Calculated properties

[GGA-PBEsol] delafossite AgLuO₂: average volume per atom = 15.3 A^3/atom
[HSE06+D3(BJ)] Au₃F₂S (Immm, No. 71): average volume per atom = 16.4 A^3/atom
[PET-MAD-S 1.6 (machine-learned potential)] AlBO₄Zn (I4̄, No. 82), P = 12 GPa: average volume per atom = 9.4 A^3/atom
[r²SCAN] NaRhSe₂ (R3̄m, No. 166): average volume per atom = 20.4 A^3/atom
[r²SCAN] ordered K₀.₅Li₀.₅BeBi (P3̄m1, No. 164): average volume per atom = 23.4 A^3/atom
[TM] Al₂SeY₂ (R3̄m, No. 166): average volume per atom = 22.6 A^3/atom
[EAM (force field)] CoPd7 (I4/mmm): average volume per atom = 14.3 A^3/atom
[BEEF-vdW] AgLa (Cmcm, No. 63): average volume per atom = 29.6 A^3/atom; vs measured: AgLa (Pm-3m): volume 26.58 Å³/atom (diffraction)